AgGaSeS (I2₁2₁2₁); vdW-DF-cx; average volume per atom 23.3 Å³/atom
GeSiCSn (Pmn2₁), +1% [001] uniaxial strain; PBEsol+D3(BJ); calculated band gap 0.00 eV
GeZrO4 (P21/m), -1% uniaxial strain along [010]; SevenNet-l3i5 (machine-learned potential); average volume per atom 11.9 Å³/atom [experiment: unstrained GeZrO4 (I41/a): volume = 10.41 Å³/atom (diffraction)]
HfS₂ (hafnium sulfide) (Pa-3); PET-MAD-S 1.6 (machine-learned potential); E − E(P42/nmc) -29.90 meV/atom
θ-TaN (P-6m2); r²SCAN; N(E) within ~0.2 eV of EF 0.034 states/eV per atom
GeSi3C3Sn (P3m1); r²SCAN (remark: doubtful: it includes the strain energy of another functional's geometry); heat of formation 0.35 eV/atom
In2Al2N3Sb (P3m1), at 1 GPa; r2SCAN+D4; N(E) within ~0.2 eV of EF 0.124 states/eV per atom
TiIr₃O₈ (titanium iridium oxide) (C2/m), at p = 10 GPa; vdW-DF; average volume per atom 10.8 Å³/atom
ordered Hf₀.₅Ti₀.₅O₂ (I-4m2), +1% [001] uniaxial strain; HSE06; calculated minimum vertical band gap 4.015 eV
MgCuZn₄O₆ (magnesium copper zinc oxide) (P3m1); PBE+D3(BJ) (remark: doubtful); N(E) within ~0.4 eV of EF 0.244 states/eV per atom; spin polarisation near the Fermi level -33.43 %
ZrSnS₂Se₂, nanosheet; SCAN (remark: doubtful); WF 6.21 eV
Au₂ScGaSe₄ (gold scandium gallium selenide) (P-3m1); GGA-PBE; heat of formation -0.66 eV/atom